{"compound": "YIn3Sc4N8", "space_group": "Pm, no. 6", "system": "+1.6% (001) biaxial strain", "method": "HSE06", "calculated energy band gap [eV]": 2.10}
{"compound": "Mo2NbCN2", "space_group": "P-6m2, no. 187", "system": "-0.5% (11-20) biaxial strain", "method": "LDA", "calculated energy band gap [eV]": 0.00}
{"compound": "RuNbTiHfN4", "space_group": "P2/m, no. 10", "method": "PBEsol", "calculated energy band gap [eV]": 0.00}
{"compound": "LiPb2O6I", "space_group": "Fm-3m", "system": "-3% biaxial strain in the (111) plane", "method": "HSE06@PBE", "calculated energy band gap [eV]": 3.99}
{"compound": "PbPtBa", "space_group": "P-6m2, no. 187", "method": "RPBE", "calculated energy band gap [eV]": 0.00}
{"compound": "MnSiN2", "space_group": "Pna2_1, no. 33", "method": "HSE03", "calculated energy band gap [eV]": 3.71, "lab value": "band gap 3.5 eV (powder, diffuse reflectance)"}
{"compound": "Ti2TaBa3O9", "space_group": "P4/mmm, no. 123", "system": "under +1.12% shear between [100] and [001]", "method": "PBE", "calculated energy band gap [eV]": 0.00}
{"compound": "CsAuBr2Cl", "space_group": "Cm", "method": "PBEsol", "calculated energy band gap [eV]": 0.29}
{"compound": "1T-HfS2", "space_group": "P-3m1, no. 164", "system": "uniaxial ε_[1-100] = +2%, ε_⊥ = 0", "method": "GW (G0W0@LDA)", "remark": "doubtful: the step to a band edge, which was taken from another method's bands, may not hold here", "calculated energy band gap [eV]": 1.94, "lab value": "unstrained HfS2 (1T octahedral layered, P-3m1): band gap 1.96 eV"}
{"compound": "MgZn3O4", "space_group": "P3m1", "system": "-3% uniaxial strain along [0001], other dimensions held", "method": "GW (G0W0@PBE)", "calculated energy band gap [eV]": 2.69, "lab value": "MgZn3O4 (alloy, P63mc): band gap 3.83 eV (film, optical absorption)"}
{"compound": "SnPtS4", "space_group": "P3m1", "system": "-1.6% uniaxial strain along [11-20]", "method": "HSE06@PBE", "calculated energy band gap [eV]": 1.38}
{"compound": "Sn2GeSiO8", "space_group": "Cmmm, no. 65", "method": "HSE06@PBE", "calculated energy band gap [eV]": 2.88}